Simulation summary

compound & space group & case & theory & remark & result & lab value \\
\hline
Ag$_3$Pb & Fm$\bar{3}$m, no. 225 & - & DFT-PBE & - & DOS within ~0.4 eV of E$_F$ 0.248 states/eV per atom; highest Gamma-point phonon wavenumber of the calculated cell 105.5 cm-1 & - \\
Ge$_2$Sb$_2$S$_5$ & Cm, no. 8 & - & DFT (LDA) & - & E$_{form}$ -0.32 eV per atom & - \\
roquesite (CuInS$_2$) & - & - & DFT-r2SCAN & doubtful: it includes the strain energy of another functional's geometry & E$_{form}$ -0.65 eV per atom & formation enthalpy = -222 kJ/mol (give or take 0.034, from 902 to 1,110 K, by Knudsen-cell mass spectrometry) \\
cubic BAs & F$\bar{4}$3m, no. 216 & (110) surface plane, 13.5-Å-thick slab & DFT-PBEsol & - & mean nearest-neighbor separation 2.044 Å; z$_{max}$ − z$_{min}$ of the slab's atomic positions 12.17 Å; shortest interatomic distance d$_{min}$ 1.999 Å & - \\